{"formula": "C8O4Se2", "sg": "Pca2_1", "xc": "r²SCAN+D3(BJ)", "volume [Å³/atom]": 15, "observed": "C8O4Se2 (Pnnm): volume = 15.39 Å³/atom (diffraction)"}
{"formula": "α-cristobalite SiO2", "xc": "PET-OMAD-S (machine-learned potential)", "volume [Å³/atom]": 15, "observed": "volume = 14.40 Å³/atom (338 K, diffraction)"}
{"formula": "LiNi3", "sg": "Pmm2", "xc": "DFT-r2SCAN", "volume [Å³/atom]": 11}
{"formula": "W3Te4", "sg": "P63/m", "xc": "DFT (LDA)", "volume [Å³/atom]": 23}
{"formula": "TaAs2", "sg": "C2/m", "xc": "PET-OMAD-S (machine-learned potential)", "volume [Å³/atom]": 18}
{"formula": "Y2LaB6", "sg": "R-3m", "xc": "PET-OMat-S (machine-learned potential)", "volume [Å³/atom]": 13}
{"formula": "UPSe", "sg": "P4/nmm", "case": "+1.6% uniaxial deformation along [001]", "xc": "MACE-MPA-0 (machine-learned potential)", "volume [Å³/atom]": 20, "observed": "unstrained UPSe (P4/nmm): volume = 21.30 Å³/atom (diffraction)"}
{"formula": "dhcp Al", "sg": "P63/mmc", "case": "+2.25% biaxial strain in the (0001) plane", "xc": "DFT (LDA)", "volume [Å³/atom]": 16, "observed": "unstrained Al (Fm-3m): volume = 16.41 Å³/atom (diffraction)"}